lithium antimony hexafluoride [R-3] | GGA-PBEsol (remark: without LO-TO splitting) | highest optical phonon frequency at Γ: 662 cm⁻¹
Ge2Ga2S5 [P-3m1] | LDA | computed bandgap energy: 0.00 eV
ordered Ge2.5Si0.5N4 [R-3m], -1.5% biaxial strain parallel to (0001) | HSE06@PBE | computed bandgap energy: 3.29 eV
Hg4SeSTe2 [P4/mmm], in the unit cell of Pb4SeSTe2 | r²SCAN+rVV10 | density of electronic states g(E) within roughly 0.2 eV on either side of the Fermi level: 0.662 states/eV per atom
thallium bismuth disulfide [R-3m] | PET-OMat-S (machine-learned potential) (remark: without LO-TO splitting) | highest optical phonon frequency at Γ: 236 cm⁻¹
MnPt2Fe3 [P4/mmm] | WC | density of electronic states g(E) within roughly 0.2 eV on either side of the Fermi level: 0.673 states/eV per atom | spin polarization ratio near the Fermi energy: 29.87 % | max. atomic spin moment m_s: 3.037 μ_B
Ce2AsO2 [I4/mmm] | GGA-PBEsol | ΔE_f: -2.73 eV/atom
Zn2SSe [P-4m2], +0.75% biaxial strain in the (001) plane | LAK (remark: doubtful: the cell isn't fully relaxed) | computed smallest direct gap: 2.414 eV
μ-Co7Nb6 [R-3m], +3% biaxial strain parallel to (0001) | GGA-PBEsol | ε_zz (z normal to the (0001) plane): -2.137 %
MnNi3Al2 [P4/mmm] | PET-OMat-S (machine-learned potential) | ΔE_f: -0.46 eV/atom
Al2AsP [R3m] | GGA-PBEsol (remark: without LO-TO splitting) | highest optical phonon frequency at Γ: 416 cm⁻¹
manganese silicon nitride [Pna2_1], (001)-layered antiferromagnetic order | HSE | computed bandgap energy: 3.55 eV; vs experimental value: MnSiN2 (Pna21): band gap 3.5 eV (powder, diffuse reflectance)